Computed values

DFT-PBEsol run on WSb2 (Pnnm) finished: density of electronic states g(E) within roughly 0.4 eV on either side of the Fermi level = 0.740 states/eV per atom
DFT-PBE run on ordered MgS0.25Se0.25Te0.5 (Imm2) finished: ΔE relative to the P4/mmm configuration = -22.00 meV atom⁻¹
DFT-r2SCAN run on HfZrTi4N6 (C2/m) finished: distance from zirconium to the closest atom in its first coordination shell = 2.243 Å, longest Zr–neighbour distance in the first coordination sphere = 2.245 Å
DFT-PBE run on InAlO3 (R32) finished: bulk elastic modulus = 187 GPa
rev-vdW-DF2 run on InS, 2D slab, uniaxial strain of +1.5% in the sheet plane, transverse to the shortest primitive vector finished: energy relative to the unstrained structure = 1.236 meV atom⁻¹, uniaxial stress as force per unit width (positive for tension) = 0.800 N/m
DFT (LDA) run on VCo2NiSi2 (Pmc2_1) (remark: doubtful: it includes the strain energy of another functional's geometry) finished: ΔEf = -0.4 eV/atom
PBE+D3(BJ) run on TiSnS4 (P-3m1), at 2 GPa finished: lattice parameter along the a axis = 3.503 Å, lattice parameter c = 10.97 Å, crystallographic density Dx = 4.197 g/cm3, nearest-neighbor distance averaged over all atoms = 2.485 Å, distance from tin to the closest atom in its first coordination shell = 2.532 Å, longest Sn–neighbour distance in the first coordination sphere = 2.532 Å
DFT-r2SCAN run on TiCoAl2 (P3m1) finished: density of electronic states g(E) within roughly 0.2 eV on either side of the Fermi level = 0.634 states/eV per atom, spin polarization P close to the Fermi level = -12.08 %, maximum local spin moment = 0.866 μ_B
GW (G0W0@PBE) run on SrMg2N2 (P-3m1), -3.6% biaxial strain in the (0001) plane, other dimensions held finished: calculated minimum direct band gap = 2.944 eV
DFT-PBEsol run on SnSi4C5 (P3m1), -1% uniaxial strain along [0001] finished: cell volume per atom = 11 Å^3/atom
HSE06@PBE run on MgZnSiO4 (C2/m), uniaxially strained by -3% along [010] finished: calculated VBM–CBM gap = 5.4 eV
RPBE run on In3BP4 (Pmmm) (remark: doubtful: it relaxed to a cell whose proportions differ from the given one's by over 8%) finished: density of electronic states g(E) within roughly 0.2 eV on either side of the Fermi level = 0.450 states/eV per atom
DFT-PBE run on KCrO2 (C2/m) finished: crystallographic density Dx = 4.172 g/cm3, nearest-neighbor distance averaged over all atoms = 2.198 Å, lattice parameter along the a axis = 5.298 Å, b lattice parameter = 3.092 Å, lattice parameter c = 6.246 Å, interaxial angle β in the conventional cell = 106.7 degrees
DFT-PBE run on RuRh (P2/m), +2.25% equibiaxial strain in (010) finished: lattice parameter along the a axis = 6.543 Å, b lattice parameter = 2.687 Å, lattice parameter c = 6.557 Å, crystallographic density Dx = 11.80 g/cm3, nearest-neighbor distance averaged over all atoms = 2.665 Å, distance from rhodium to the closest atom in its first coordination shell = 2.686 Å
DFT-PBEsol run on delta′-NbN finished: Debye temperature from elastic constants = 750.9 K [observed: NbN (hexagonal epsilon-NbN, P63/mmc): Debye temperature = 738 K (ceramic, 300 K, from elastic constants, ultrasonic interferometry)]
DFT-r2SCAN run on Mg2TiGeO6 (R3) finished: ΔEf = -2.8 eV/atom